Relaxed structures from a DFT study of Cd on Y's site in YOF (R-3m)

They can include metastable forms and reference structures, such as a clean host or a free molecule. Learned potentials proposed many of the starting structures, and made any amorphous part.

A periodic cell (CdF22O22Y21, charge -1), relaxed in r2SCAN with forces of up to 0.11 eV/Å left:
66
Lattice="7.5924 -6.5752 0 -7.5924 -2.1917 6.2998 -1.8981 -7.6711 -6.2998" pbc="T T T"
F 0.045 -8.8 -5.643
Y 3.807 -13.161 -4.559
Y -1.894 -9.854 -4.565
Y 1.911 -9.867 -4.566
O -1.896 -7.674 -4.188
O 0.014 -10.953 -4.001
O 3.807 -10.973 -4.003
O 1.902 -7.676 -4.018
O 0.007 -13.147 -2.282
O -5.711 -9.871 -2.309
O -1.899 -9.895 -2.3
O 1.911 -9.869 -2.309
O 5.691 -9.847 -2.3
O -3.823 -6.563 -2.283
O 0.035 -6.563 -2.287
Cd -1.896 -7.674 -1.798
Y 3.808 -10.976 -1.729
Y -3.79 -10.943 -1.744
Y -0.001 -10.936 -1.732
Y -5.672 -7.676 -1.727
Y 1.883 -7.678 -1.738
Y 5.683 -7.667 -1.739
Y -0.017 -4.402 -1.722
F -5.68 -12.064 -0.704
F -1.902 -12.048 -0.694
F 1.888 -12.04 -0.669
F -7.597 -8.778 -0.686
F 3.78 -8.778 -0.693
F 1.913 -5.471 -0.674
F -0.011 -2.182 -0.685
F -3.903 -8.832 -0.621
F 0.102 -8.826 -0.621
F -1.895 -5.358 -0.619
F -1.893 -14.201 0.659
F -3.79 -10.997 0.701
F -0.02 -10.992 0.708
F -1.903 -7.662 0.724
F 5.644 -7.692 0.661
F -5.724 -7.643 0.704
F 1.924 -7.645 0.706
F -3.834 -4.372 0.709
F 0.04 -4.373 0.704
F 3.803 -4.38 0.687
Y -1.902 -12.057 1.736
Y -7.601 -8.773 1.741
Y -3.794 -8.758 1.714
Y -0.02 -8.754 1.712
Y 3.786 -8.768 1.731
Y -5.714 -5.478 1.743
Y -1.898 -5.485 1.717
Y 1.909 -5.473 1.747
O -1.907 -9.858 2.287
O 1.873 -9.859 2.289
O -7.608 -6.58 2.308
O -3.808 -6.567 2.294
O 0.01 -6.567 2.292
O 3.804 -6.575 2.301
O -1.904 -3.287 2.281
O -3.8 -8.762 4.009
O -0.013 -8.759 4.007
O -5.704 -5.478 4.014
O -1.893 -5.483 4.002
Y -3.798 -6.571 4.56
Y 0.003 -6.567 4.565
Y -5.708 -3.285 4.561
F -1.899 -7.667 5.616

A periodic cell (CdF22O22Y21, charge +1), relaxed in r2SCAN with forces of up to 0.15 eV/Å left:
66
Lattice="7.5924 -6.5752 0 -7.5924 -2.1917 6.2998 -1.8981 -7.6711 -6.2998" pbc="T T T"
F -0.129 -8.699 -5.498
Y 3.657 -13.071 -4.797
Y -1.941 -9.914 -4.541
Y 1.865 -9.82 -4.547
O -2.007 -7.614 -4.112
O -0.009 -10.962 -4.023
O 3.75 -10.984 -3.96
O 1.898 -7.629 -4.016
O 1.915 -14.169 -3.915
O -2.887 -7.098 -3.013
O -1.883 -9.902 -2.299
O 1.883 -9.82 -2.276
O 5.707 -9.799 -2.31
O 0.028 -6.59 -2.262
O -0.033 -13.146 -2.232
Y -0.015 -10.947 -1.756
Y 5.707 -7.642 -1.76
Y -3.811 -10.923 -1.717
Y 3.841 -10.764 -1.711
Y -5.838 -7.809 -1.681
Y 1.904 -7.633 -1.72
Y -0.053 -4.413 -1.695
Cd -1.659 -7.824 -1.417
F 2.467 -12.377 -1.159
F -1.953 -12.019 -0.668
F -7.614 -8.792 -0.655
F -3.908 -8.698 -0.67
F 3.794 -8.73 -0.694
F 1.884 -5.471 -0.661
F -2.032 -5.404 -0.673
F -0.032 -2.188 -0.651
F -5.771 -12.01 -0.632
F 0.149 -8.886 -0.51
F 0.174 -11.221 0.529
F 3.745 -4.35 0.642
F -1.926 -14.213 0.664
F -3.819 -10.955 0.707
F -5.794 -7.58 0.697
F 5.624 -7.638 0.659
F -0.042 -4.385 0.705
F -3.93 -4.323 0.693
F -1.89 -7.645 0.791
F 1.951 -7.618 0.752
Y -1.9 -12.065 1.721
Y -3.79 -8.756 1.721
Y -1.945 -5.458 1.738
Y -7.578 -8.714 1.797
Y 0.018 -8.715 1.791
Y 3.762 -8.749 1.762
Y -5.715 -5.475 1.808
Y 1.877 -5.465 1.766
O -1.851 -9.873 2.237
O 1.843 -9.857 2.339
O -3.826 -6.563 2.291
O -0.02 -6.532 2.318
O -1.943 -3.27 2.288
O -7.634 -6.575 2.357
O -3.786 -8.754 3.99
O -5.739 -5.485 4.033
O -1.949 -5.435 4.02
O -3.852 -2.243 4.002
O -0.021 -8.723 4.052
Y -3.842 -6.55 4.542
Y -0.043 -6.519 4.576
Y -5.754 -3.308 4.606
F -1.937 -7.628 5.551

A periodic cell (CdF22O22Y21, charge +3), relaxed in r2SCAN with forces of up to 0.14 eV/Å left:
66
Lattice="7.5924 -6.5752 0 -7.5924 -2.1917 6.2998 -1.8981 -7.6711 -6.2998" pbc="T T T"
F -0.166 -8.682 -5.452
Y 3.614 -13.045 -4.849
Y -1.928 -9.964 -4.571
Y 1.859 -9.82 -4.557
O -0.008 -10.977 -4.014
O 3.752 -11.007 -3.952
O -2.087 -7.576 -4.022
O 1.897 -7.628 -4.006
O 1.945 -14.163 -3.902
O -2.904 -7.062 -3.001
O -5.738 -9.899 -2.3
O -1.858 -9.868 -2.318
O 1.888 -9.81 -2.3
O 5.704 -9.805 -2.325
O -0.002 -6.623 -2.29
O -0.035 -13.156 -2.249
Y 5.709 -7.642 -1.753
Y 0.007 -10.958 -1.743
Y -3.809 -10.91 -1.711
Y 3.832 -10.764 -1.692
Y -5.832 -7.792 -1.662
Y 1.908 -7.629 -1.71
Y -0.059 -4.418 -1.702
Cd -1.646 -7.839 -1.375
F 2.368 -12.312 -1.117
F -1.949 -12.021 -0.686
F -7.609 -8.795 -0.657
F -3.868 -8.672 -0.697
F 3.805 -8.722 -0.692
F 1.863 -5.479 -0.689
F -2.041 -5.44 -0.703
F -0.022 -2.204 -0.661
F -5.784 -11.995 -0.634
F 0.181 -8.888 -0.509
F 0.14 -11.197 0.564
F 3.718 -4.343 0.626
F -1.928 -14.252 0.68
F -3.819 -10.958 0.714
F -5.777 -7.602 0.701
F 5.67 -7.624 0.679
F -0.044 -4.4 0.705
F -3.904 -4.319 0.702
F -1.877 -7.657 0.818
F 1.968 -7.613 0.768
Y -1.895 -12.074 1.71
Y -3.782 -8.764 1.717
Y -1.946 -5.469 1.725
Y -7.55 -8.706 1.766
Y 0.028 -8.731 1.788
Y 3.781 -8.748 1.761
Y -5.709 -5.47 1.78
Y 1.872 -5.477 1.761
O -1.853 -9.883 2.254
O 1.862 -9.855 2.349
O -3.826 -6.567 2.288
O -0.018 -6.542 2.327
O -1.925 -3.276 2.302
O -7.622 -6.588 2.355
O -3.788 -8.75 3.979
O -0.016 -8.728 4.046
O -5.747 -5.485 4.005
O -1.955 -5.425 4.002
Y -3.855 -6.542 4.531
Y -0.045 -6.519 4.576
Y -5.746 -3.307 4.609
F -1.951 -7.618 5.526

A periodic cell (CdF22O22Y21, atomic moments summing to 0.9 μB), relaxed in r2SCAN with forces of up to 0.20 eV/Å left:
66
Lattice="7.5924 -6.5752 0 -7.5924 -2.1917 6.2998 -1.8981 -7.6711 -6.2998" pbc="T T T"
F -0.062 -8.738 -5.588
Y 3.727 -13.112 -4.577
Y -1.897 -9.948 -4.565
Y 1.905 -9.855 -4.565
O 0.018 -10.96 -4.003
O 3.796 -10.962 -4.018
O -1.902 -7.668 -4.037
O 1.913 -7.667 -4.025
O 0.001 -13.154 -2.292
O -5.707 -9.873 -2.315
O -1.898 -9.874 -2.314
O 1.925 -9.86 -2.302
O 5.69 -9.845 -2.315
O -3.778 -6.581 -2.316
O 0.002 -6.584 -2.32
Y 3.823 -10.96 -1.732
Y -3.808 -10.948 -1.73
Y 0.021 -10.947 -1.725
Y -5.681 -7.684 -1.733
Cd -1.89 -7.68 -1.715
Y 1.895 -7.682 -1.732
Y 5.692 -7.66 -1.745
Y -0.02 -4.389 -1.735
F -1.895 -12.06 -0.689
F 1.914 -12.061 -0.711
F -5.726 -12.033 -0.667
F -7.573 -8.766 -0.686
F 3.817 -8.758 -0.673
F 1.88 -5.48 -0.701
F -0.009 -2.207 -0.689
F -3.898 -8.823 -0.643
F 0.096 -8.822 -0.644
F -1.89 -5.359 -0.638
F -1.891 -14.296 0.696
F -3.784 -10.991 0.69
F 0.001 -10.995 0.688
F -1.897 -7.669 0.659
F -5.707 -7.636 0.698
F 1.922 -7.648 0.695
F 5.743 -7.646 0.705
F -3.831 -4.374 0.692
F 0.035 -4.385 0.707
F 3.78 -4.382 0.677
Y -1.897 -12.047 1.726
Y -3.777 -8.759 1.712
Y -0.009 -8.756 1.712
Y 3.788 -8.77 1.729
Y -7.52 -8.724 1.73
Y -5.698 -5.466 1.736
Y -1.908 -5.495 1.718
Y 1.893 -5.488 1.743
O -1.894 -9.854 2.28
O 1.882 -9.851 2.287
O -7.597 -6.571 2.298
O -3.799 -6.574 2.287
O -0.009 -6.574 2.292
O 3.798 -6.572 2.294
O -1.906 -3.3 2.279
O -3.797 -8.766 4.005
O -0.007 -8.759 4.016
O -5.702 -5.473 4.002
O -1.913 -5.474 4.017
Y -3.809 -6.575 4.554
Y -0.005 -6.567 4.56
Y -5.709 -3.283 4.557
F -1.912 -7.663 5.618

A periodic cell (CdF22O22Y21, charge +2, atomic moments summing to 0.9 μB), relaxed in r2SCAN with forces of up to 0.79 eV/Å left:
66
Lattice="7.5924 -6.5752 0 -7.5924 -2.1917 6.2998 -1.8981 -7.6711 -6.2998" pbc="T T T"
F -0.2 -8.661 -5.419
Y 3.577 -13.013 -4.877
Y -1.926 -10.004 -4.572
Y 1.86 -9.811 -4.542
O -0.009 -10.98 -4.028
O 3.75 -11.014 -3.951
O 1.913 -7.625 -4.026
O -2.137 -7.548 -4.017
O 1.964 -14.15 -3.9
O -2.923 -7.08 -2.996
O -5.739 -9.901 -2.293
O -1.872 -9.867 -2.324
O 1.883 -9.812 -2.285
O 5.705 -9.811 -2.31
O -0.009 -6.623 -2.304
O -0.033 -13.153 -2.236
Y -0.01 -10.95 -1.756
Y 5.714 -7.647 -1.766
Y -3.809 -10.922 -1.716
Y 3.827 -10.736 -1.684
Y -5.853 -7.803 -1.661
Y 1.906 -7.629 -1.723
Y -0.054 -4.423 -1.715
Cd -1.617 -7.854 -1.359
F 2.457 -12.364 -1.142
F -1.948 -12.026 -0.676
F -3.868 -8.666 -0.703
F 3.809 -8.705 -0.676
F -2.051 -5.458 -0.716
F 1.857 -5.488 -0.687
F -5.802 -11.982 -0.612
F -7.612 -8.8 -0.643
F -0.017 -2.209 -0.649
F 0.196 -8.889 -0.494
F 0.163 -11.212 0.536
F 3.698 -4.335 0.611
F -1.931 -14.268 0.687
F -3.815 -10.962 0.707
F -5.776 -7.592 0.69
F 5.689 -7.61 0.686
F -0.051 -4.41 0.694
F -3.906 -4.313 0.691
F -1.873 -7.654 0.818
F 1.977 -7.604 0.775
Y -1.89 -12.065 1.718
Y -3.766 -8.762 1.722
Y -1.952 -5.47 1.74
Y -7.504 -8.69 1.764
Y 0.031 -8.724 1.804
Y 3.778 -8.748 1.769
Y -5.708 -5.463 1.794
Y 1.868 -5.481 1.772
O -1.84 -9.886 2.241
O 1.864 -9.854 2.34
O -7.625 -6.579 2.341
O -3.83 -6.565 2.276
O -0.02 -6.533 2.324
O -1.933 -3.277 2.289
O -3.784 -8.757 3.981
O -5.748 -5.484 4.018
O -1.964 -5.429 4.02
O -0.015 -8.726 4.061
Y -3.86 -6.548 4.514
Y -0.051 -6.519 4.569
Y -5.75 -3.31 4.597
F -1.958 -7.619 5.525

A periodic cell (CdF22O22Y21, charge -3), relaxed in r2SCAN with forces of up to 0.11 eV/Å left:
66
Lattice="7.5924 -6.5752 0 -7.5924 -2.1917 6.2998 -1.8981 -7.6711 -6.2998" pbc="T T T"
F 0.087 -8.821 -5.676
Y -1.879 -9.873 -4.559
Y 1.96 -9.878 -4.594
Y 3.819 -13.166 -4.533
O -1.88 -7.694 -4.316
O 1.942 -7.716 -4.061
O 0.101 -10.955 -4.042
O 3.859 -10.95 -4.037
O -1.891 -10.221 -2.416
O 1.958 -9.872 -2.358
O -4.087 -6.416 -2.367
O 0.346 -6.378 -2.378
O 0.016 -13.151 -2.272
O 5.688 -9.803 -2.316
Y -3.798 -10.945 -1.76
Y 0.029 -10.948 -1.756
Y 1.909 -7.688 -1.751
Y 3.805 -10.961 -1.747
Y -5.694 -7.677 -1.739
Cd -1.867 -7.676 -1.656
Y 5.686 -7.657 -1.734
Y -0.02 -4.368 -1.725
F -5.676 -12.08 -0.722
F -1.887 -12.102 -0.657
F -7.597 -8.776 -0.689
F 3.77 -8.77 -0.693
F -0.023 -2.152 -0.684
F 1.819 -12.009 -0.602
F 1.987 -5.394 -0.592
F 0.356 -8.966 -0.544
F -4.138 -8.934 -0.541
F -1.903 -5.074 -0.503
F 5.605 -7.693 0.635
F -1.875 -14.206 0.653
F -3.75 -11.023 0.664
F -0.073 -10.974 0.741
F -5.773 -7.601 0.742
F 1.921 -7.593 0.705
F -3.921 -4.37 0.722
F 3.887 -4.382 0.689
F 0.085 -4.345 0.733
F -1.926 -7.622 1.058
Y -1.901 -12.036 1.724
Y 3.754 -8.772 1.712
Y -3.81 -8.741 1.729
Y -0.037 -8.731 1.72
Y -5.76 -5.454 1.75
Y -1.915 -5.459 1.737
Y -7.587 -8.762 1.767
Y 1.934 -5.461 1.751
O -1.97 -3.279 2.239
O -1.928 -9.856 2.304
O 1.831 -9.839 2.295
O 3.781 -6.617 2.273
O -7.644 -6.529 2.297
O -3.871 -6.529 2.326
O 0.04 -6.523 2.315
O -3.796 -8.751 4.019
O -0.02 -8.738 4.008
O -1.908 -5.481 4.009
O -5.727 -5.438 4.036
O -3.848 -2.22 3.957
Y -3.825 -6.562 4.564
Y 0.001 -6.539 4.574
Y -5.718 -3.26 4.567
F -1.893 -7.655 5.591

A periodic cell (CdF22O22Y21, charge -2, atomic moments summing to 0.6 μB), relaxed in r2SCAN:
66
Lattice="7.5924 -6.5752 0 -7.5924 -2.1917 6.2998 -1.8981 -7.6711 -6.2998" pbc="T T T"
F 0.065 -8.809 -5.657
Y 3.809 -13.164 -4.551
Y -1.888 -9.873 -4.561
Y 1.935 -9.872 -4.58
O -1.888 -7.685 -4.236
O 0.056 -10.958 -4.026
O 3.831 -10.962 -4.026
O 1.926 -7.696 -4.041
O -1.895 -10.048 -2.356
O 0.011 -13.153 -2.278
O 1.93 -9.871 -2.334
O 5.689 -9.834 -2.309
O -3.95 -6.495 -2.331
O 0.171 -6.486 -2.335
Y -3.791 -10.951 -1.755
Cd -1.893 -7.678 -1.775
Y 3.8 -10.974 -1.741
Y 0.01 -10.945 -1.744
Y -5.681 -7.676 -1.736
Y 1.894 -7.681 -1.746
Y 5.686 -7.671 -1.736
Y -0.017 -4.395 -1.727
F -5.676 -12.072 -0.712
F -1.899 -12.077 -0.682
F -7.595 -8.781 -0.688
F 3.776 -8.778 -0.694
F -0.014 -2.175 -0.684
F 1.861 -12.028 -0.642
F -4.013 -8.891 -0.588
F 0.21 -8.891 -0.589
F 1.944 -5.447 -0.642
F -1.901 -5.237 -0.571
F -1.882 -14.205 0.654
F -3.767 -11.012 0.688
F -0.043 -10.991 0.715
F 5.629 -7.699 0.651
F -5.744 -7.625 0.716
F 1.922 -7.629 0.703
F -3.876 -4.376 0.716
F 0.061 -4.365 0.716
F 3.835 -4.384 0.681
F -1.911 -7.651 0.895
Y -1.9 -12.052 1.73
Y -7.587 -8.77 1.749
Y -3.795 -8.755 1.72
Y 3.77 -8.775 1.72
Y -0.028 -8.746 1.718
Y -5.734 -5.469 1.746
Y -1.907 -5.483 1.725
Y 1.922 -5.471 1.748
O -1.911 -9.866 2.298
O 1.851 -9.856 2.292
O -7.621 -6.557 2.299
O -3.839 -6.554 2.309
O 3.791 -6.6 2.281
O 0.027 -6.55 2.303
O -1.936 -3.292 2.258
O -3.794 -8.76 4.013
O -0.015 -8.753 4.011
O -5.712 -5.463 4.026
O -1.901 -5.491 4.003
O -3.83 -2.213 3.97
Y -3.809 -6.572 4.561
Y 0.003 -6.559 4.569
Y -5.709 -3.276 4.563
F -1.898 -7.666 5.609

A periodic cell (CdF22O22Y21, charge -5), relaxed in r2SCAN with forces of up to 0.23 eV/Å left:
66
Lattice="7.5924 -6.5752 0 -7.5924 -2.1917 6.2998 -1.8981 -7.6711 -6.2998" pbc="T T T"
F 0.058 -8.885 -5.691
Y 1.885 -9.923 -4.564
Y 3.811 -13.161 -4.501
Y -1.835 -9.87 -4.478
O -2.013 -7.751 -4.491
Y 0.037 -6.601 -4.425
O 0.046 -11.039 -4
O 3.802 -10.962 -4.029
O 1.266 -5.879 -2.729
O -1.987 -10.092 -2.297
O 1.98 -9.978 -2.331
O -5.779 -9.897 -2.276
O 5.665 -9.776 -2.341
O -4.021 -6.546 -2.285
O -0.024 -13.168 -2.228
Cd -1.39 -7.406 -2.075
Y 1.853 -7.756 -1.857
Y 3.866 -11.036 -1.766
Y -0.034 -4.43 -1.804
Y -3.847 -10.961 -1.725
Y -0.008 -10.856 -1.744
Y -5.717 -7.682 -1.68
Y 5.671 -7.683 -1.694
F -5.705 -12.144 -0.686
F -1.894 -12.111 -0.695
F 3.715 -8.873 -0.693
F 1.804 -12.035 -0.6
F -3.975 -8.858 -0.596
F -7.637 -8.785 -0.618
F -0.062 -2.236 -0.631
F 0.348 -8.935 -0.46
F 1.865 -5.167 -0.439
F -1.926 -5.006 -0.424
F -3.727 -11.058 0.596
F 5.464 -7.704 0.603
F 1.959 -7.524 0.645
F -1.935 -14.186 0.654
F -0.113 -10.947 0.7
F -5.742 -7.633 0.716
F 3.866 -4.449 0.733
F -1.913 -7.602 0.781
F -3.941 -4.399 0.781
F -0.012 -4.384 0.913
Y -1.942 -12.055 1.717
Y 3.728 -8.771 1.725
Y -3.814 -8.734 1.73
Y -0.079 -8.741 1.739
Y -5.773 -5.471 1.761
Y -1.929 -5.463 1.776
Y 1.897 -5.507 1.812
O -5.504 -10.009 2.113
O -7.668 -6.429 2.202
O -1.935 -9.822 2.285
O 1.797 -9.799 2.285
O -3.847 -6.561 2.325
O -2.009 -3.27 2.291
O -0.012 -6.593 2.357
O 3.757 -6.634 2.35
O -1.946 -5.503 4.032
O -5.733 -5.356 4.001
O -3.749 -8.807 4.066
O -0.043 -8.772 4.056
Y -3.949 -6.638 4.554
Y -0.039 -6.559 4.627
Y -5.752 -3.26 4.6
F -1.916 -7.654 5.615

A periodic cell (CdF22O22Y21, charge -5, atomic moments summing to 1.2 μB), relaxed in r2SCAN:
66
Lattice="7.5924 -6.5752 0 -7.5924 -2.1917 6.2998 -1.8981 -7.6711 -6.2998" pbc="T T T"
F 0.044 -8.905 -5.687
Y 1.895 -9.929 -4.58
Y 3.828 -13.173 -4.502
Y -1.88 -9.872 -4.518
O -1.963 -7.741 -4.474
O 0.02 -11.02 -4.002
O 3.796 -10.981 -4.014
O 1.362 -5.813 -2.837
O 1.937 -9.948 -2.353
O -1.947 -9.999 -2.311
O -5.765 -9.897 -2.282
O 5.641 -9.789 -2.335
O -3.932 -6.565 -2.269
O -0.008 -13.173 -2.237
Cd -1.402 -7.355 -1.908
Y 3.817 -10.994 -1.762
Y 1.789 -7.665 -1.806
Y -0.024 -4.517 -1.767
Y -3.814 -10.942 -1.729
Y -0.004 -10.899 -1.746
Y -5.682 -7.685 -1.691
Y 5.664 -7.701 -1.701
F -5.691 -12.13 -0.701
F -1.896 -12.081 -0.722
F 3.695 -8.857 -0.675
F 1.831 -12.019 -0.626
F -3.959 -8.871 -0.59
F -7.628 -8.784 -0.632
F -0.071 -2.241 -0.642
F 0.342 -9.01 -0.491
F 1.934 -5.2 -0.455
F -2.002 -5.005 -0.448
F -1.946 -14.176 0.646
F -3.741 -11.075 0.611
F 5.499 -7.722 0.631
F -0.109 -10.973 0.715
F -5.726 -7.616 0.68
F 1.953 -7.561 0.688
F 3.881 -4.437 0.739
F -1.964 -7.634 0.818
F -3.959 -4.389 0.813
F -0.01 -4.388 0.865
Y -1.947 -12.049 1.738
Y 3.725 -8.782 1.731
Y -0.085 -8.743 1.722
Y -7.558 -8.756 1.828
Y -3.868 -8.738 1.775
Y -5.791 -5.498 1.793
Y -1.924 -5.479 1.76
Y 1.891 -5.507 1.795
O -5.577 -10.02 2.088
O -7.695 -6.454 2.173
O -1.948 -9.825 2.285
O 1.791 -9.802 2.294
O 3.773 -6.619 2.348
O -3.832 -6.548 2.328
O -1.983 -3.275 2.295
O -0.009 -6.59 2.363
O -0.051 -8.769 4.05
O -1.93 -5.496 4.026
O -5.728 -5.355 4.015
O -3.744 -8.81 4.077
Y -3.936 -6.63 4.545
Y -0.038 -6.569 4.62
Y -5.758 -3.27 4.597
F -1.911 -7.661 5.625

A periodic cell (CdF22O22Y21, charge -4, atomic moments summing to 0.6 μB), relaxed in r2SCAN with forces of up to 0.16 eV/Å left:
66
Lattice="7.5924 -6.5752 0 -7.5924 -2.1917 6.2998 -1.8981 -7.6711 -6.2998" pbc="T T T"
F 0.05 -8.876 -5.676
Y 1.897 -9.927 -4.592
Y 3.801 -13.167 -4.541
Y -1.881 -9.865 -4.532
O -1.972 -7.716 -4.446
O 0.015 -11.009 -4.007
O 3.803 -10.978 -4.013
O 1.313 -5.837 -2.784
O -1.946 -9.972 -2.319
O -5.753 -9.878 -2.298
O 1.931 -9.94 -2.349
O 5.655 -9.807 -2.333
O -3.929 -6.554 -2.304
O -0.007 -13.162 -2.234
Cd -1.48 -7.419 -2.005
Y 3.812 -11.006 -1.754
Y 1.856 -7.7 -1.847
Y -0.016 -4.437 -1.787
Y -3.812 -10.938 -1.739
Y -0.015 -10.89 -1.744
Y -5.68 -7.673 -1.703
Y 5.682 -7.69 -1.715
F -5.711 -12.11 -0.718
F -1.894 -12.058 -0.736
F 3.699 -8.84 -0.698
F -0.053 -2.215 -0.659
F 1.857 -12.027 -0.634
F -3.966 -8.858 -0.592
F -7.618 -8.782 -0.626
F 0.277 -8.922 -0.516
F 1.901 -5.31 -0.464
F -1.97 -5.074 -0.466
F -1.949 -14.16 0.634
F -3.75 -11.073 0.598
F 5.512 -7.728 0.616
F -0.074 -10.972 0.693
F -5.744 -7.621 0.696
F 1.921 -7.586 0.699
F 3.855 -4.415 0.704
F -1.919 -7.618 0.796
F -3.939 -4.376 0.793
F -0.001 -4.382 0.805
Y -1.951 -12.038 1.716
Y 3.731 -8.777 1.726
Y -3.825 -8.732 1.735
Y -0.061 -8.74 1.726
Y -7.535 -8.777 1.846
Y -5.781 -5.488 1.775
Y -1.931 -5.469 1.759
Y 1.89 -5.499 1.798
O -5.541 -10.015 2.122
O -7.709 -6.458 2.217
O -1.929 -9.834 2.274
O 1.806 -9.821 2.299
O -3.842 -6.554 2.316
O -0.011 -6.569 2.343
O 3.77 -6.609 2.324
O -1.968 -3.273 2.286
O -3.739 -8.812 4.049
O -0.038 -8.757 4.039
O -1.938 -5.496 4.028
O -5.744 -5.372 4.021
Y -3.934 -6.632 4.542
Y -0.037 -6.56 4.615
Y -5.737 -3.255 4.595
F -1.917 -7.671 5.614

A periodic cell (CdF22O22Y21, charge +1), relaxed in r2SCAN with forces of up to 0.15 eV/Å left:
66
Lattice="7.5924 -6.5752 0 -7.5924 -2.1917 6.2998 -1.8981 -7.6711 -6.2998" pbc="T T T"
F 0.025 -8.771 -5.564
Y 3.949 -13.06 -4.837
Y 1.909 -9.859 -4.57
Y -1.909 -9.808 -4.536
O 3.868 -10.98 -3.975
O -0.025 -10.95 -4.025
O 1.932 -7.679 -3.985
O -1.94 -7.608 -4.048
O 2.025 -14.138 -3.91
O 2.975 -13.478 -2.946
O 0.004 -13.159 -2.26
O -5.734 -9.866 -2.272
O -1.858 -9.893 -2.255
O 1.893 -9.868 -2.318
O 5.7 -9.826 -2.26
O 0.076 -6.558 -2.24
Y 5.722 -7.656 -1.755
Y 0.014 -10.953 -1.724
Y -3.776 -10.928 -1.716
Y 3.785 -10.834 -1.731
Cd -1.741 -7.772 -1.699
Y 1.931 -7.647 -1.726
Y -0.021 -4.399 -1.727
Y -5.886 -7.804 -1.454
F -2.21 -5.648 -0.917
F 2.102 -12.154 -0.694
F -5.698 -12.058 -0.683
F -1.923 -12.043 -0.692
F 3.768 -8.784 -0.7
F -3.862 -8.648 -0.671
F -7.689 -8.835 -0.617
F 0.23 -8.791 -0.557
F 1.921 -5.451 -0.642
F 0.006 -2.164 -0.643
F -1.851 -14.18 0.622
F 0.053 -11.039 0.641
F -0.105 -4.427 0.624
F -3.793 -10.944 0.684
F -1.848 -7.666 0.739
F 5.635 -7.635 0.652
F 3.834 -4.382 0.682
F -3.743 -4.328 0.714
F -5.771 -7.695 0.778
F 2.128 -7.546 0.862
Y -1.863 -12.035 1.733
Y -3.753 -8.764 1.732
Y 0.028 -8.743 1.736
Y -1.918 -5.492 1.721
Y 1.863 -5.404 1.739
Y -7.591 -8.789 1.831
Y 3.828 -8.828 1.776
Y -5.708 -5.482 1.753
O -1.854 -9.864 2.274
O 1.91 -9.881 2.292
O -7.613 -6.578 2.319
O -3.816 -6.569 2.276
O 0.019 -6.536 2.278
O -1.872 -3.261 2.316
O -3.764 -8.752 4.008
O 0.013 -8.751 3.999
O -5.724 -5.491 4.015
O -1.916 -5.454 3.974
Y -3.819 -6.555 4.54
Y -0.016 -6.538 4.517
Y -5.724 -3.322 4.582
F -1.877 -7.631 5.523

A periodic cell (CdF22O22Y21, charge -3), relaxed in r2SCAN with forces of up to 0.15 eV/Å left:
66
Lattice="7.5924 -6.5752 0 -7.5924 -2.1917 6.2998 -1.8981 -7.6711 -6.2998" pbc="T T T"
F 0.053 -8.76 -5.654
Y -1.876 -9.863 -4.573
Y 1.968 -9.827 -4.597
Y 3.811 -13.139 -4.533
O -1.902 -7.693 -4.193
O 0.14 -10.944 -4.088
O 3.849 -10.913 -4.032
O 1.915 -7.656 -4.017
O -1.84 -10.381 -2.492
O 3.472 -12.918 -2.39
O 0.043 -13.147 -2.287
O 1.939 -9.821 -2.347
O 5.676 -9.787 -2.275
O 0.115 -6.477 -2.305
Y 0.059 -10.96 -1.76
Y -3.803 -10.866 -1.757
Y 3.784 -10.917 -1.735
Y -5.682 -7.681 -1.743
Y 1.851 -7.643 -1.743
Y 5.672 -7.622 -1.732
Y -0.047 -4.384 -1.708
Cd -2.214 -7.906 -1.616
F -5.689 -12.021 -0.71
F -7.609 -8.748 -0.694
F 3.746 -8.721 -0.694
F -0.024 -2.142 -0.681
F -1.83 -12.133 -0.613
F 1.833 -11.956 -0.594
F 0.203 -8.889 -0.612
F 1.929 -5.402 -0.636
F -1.921 -5.24 -0.581
F -4.623 -9.154 -0.338
F 5.626 -7.643 0.621
F -1.882 -14.235 0.704
F -3.701 -11.048 0.679
F 1.872 -7.594 0.689
F 3.883 -4.367 0.651
F -3.886 -4.346 0.708
F 0.043 -4.344 0.719
F -0.062 -10.94 0.758
F -5.834 -7.497 0.788
F -1.897 -7.574 1.042
Y -1.897 -12.016 1.744
Y -3.817 -8.701 1.729
Y -0.046 -8.712 1.722
Y 3.749 -8.744 1.687
Y -1.915 -5.418 1.745
Y 1.933 -5.441 1.744
Y -7.621 -8.751 1.796
Y -5.765 -5.43 1.767
O 3.779 -6.588 2.244
O -1.973 -3.234 2.212
O -1.942 -9.828 2.317
O 1.823 -9.818 2.282
O -3.859 -6.494 2.329
O 0.041 -6.494 2.328
O -7.653 -6.526 2.353
O -3.877 -2.206 3.89
O -3.819 -8.709 4.025
O -0.025 -8.719 4.006
O -5.729 -5.428 4.047
O -1.912 -5.422 4.015
Y -3.816 -6.521 4.569
Y 0.007 -6.504 4.57
Y -5.721 -3.237 4.559
F -1.879 -7.616 5.579
